Calculated properties

Task: estimate the r2SCAN+rVV10 result for Ir₂GaHf in Fm3̄m.
Answer: DOS near EF (about ±0.2 eV) 0.987 states/eV per atom and mean Fermi velocity ⟨vF⟩ 2.741 10⁵ m/s

Q: What does PBEsol+DMFT give for FeMnGe₂ in P4/mmm?
A: The theoretical E_gap is 0.00 eV.

Task: estimate the r2SCAN result for InAlGa₄Y₂N₈ in Amm2.
Answer: density 5.546 g/cm³, mean distance to the closest neighbouring atom 1.988 Å, lattice parameter a 6.793 Å, b-axis length 6.718 Å, c-axis lattice parameter 9.324 Å and average In-site bond length (4 nearest neighbors) 2.130 Å

Task: estimate the PBEsol result for Au₄Sc₃ in I4/mmm.
Answer: DOS near EF (about ±0.2 eV) 0.886 states/eV per atom, VRH shear modulus G 44.77 GPa, Hill-averaged Young's modulus 118.3 GPa, C11 144.6 GPa, C12 106.4 GPa and C13 78.98 GPa

Experimentally, GaP (F-43m) has a volume of 20.24 Å³/atom (diffraction).
Q: What does PBEsol give for GaP in R3̄m?
A: The V/N is 20.2 Å³ per atom.

Task: estimate the rSCAN result for AgF₂H in R3̄m.
Answer: V/N 13.8 Å³ per atom

Task: estimate the r2SCAN result for Ni2Cu7Sn3 in P3m1 (remark: doubtful: it includes the strain energy of another functional's geometry).
Answer: enthalpy of formation 0.01 eV per atom

Task: estimate the GFN1-xTB (tight binding) result for Al₂PAs in P4̄m2 (remark: without LO-TO splitting).
Answer: ω_max(Γ) 407 cm-1